Compound, Space group, Case, Method, Calculated band gap Eg [eV], measured
Br2 Hg1 O2 Sr2, C2/m, -, DFT-LDA, 3.20, -
O2 Sc1 Ta1, R3m, fixed ScTaN₂ cell, DFT-LDA, 0.00, -
MgAu2AgAl2, P-3m1, -, HISS, 0.00, -
CdHgS2, P3m1, 4 + 4 superlattice, WC, 0.00, -
α-trisilicon tetranitride, -, "biaxial ε∥ = +4.5%, (11-20) plane", HSEsol, 5.77, "unstrained Si3N4 (P31c): optical gap = 5.6 eV (powder, diffuse reflectance edge)"
TiSiO₄ (titanium orthosilicate), Cmmm, at p = 15 GPa, revTPSS, 1.10, -
Au1 Ca2 Mg3, R-3m, -, r2SCAN+SOC, 0.00, -
Bi1 P1 Sc2, P6₃/mmc, at p = 1 GPa, HISS, 0.00, -
Ca3 Ge4 Sr1, Cm, +2% [100] uniaxial strain, HSE06 hybrid DFT, 0.00, -
Al2 In1 N4 Sc1, P2/m, at p = 4 GPa, DFT (PBEsol), 1.79, -
B1 C1 Hf1 Zr2, C2/c, -, HSE06 hybrid DFT, 0.00, -
SiSe₂ (silicon(IV) selenide), Ibam, at p = 6 GPa, GW (G₀W₀@HSE06), 2.51, SiSe2 (phase not stated) at ambient pressure: band gap = 2.4 eV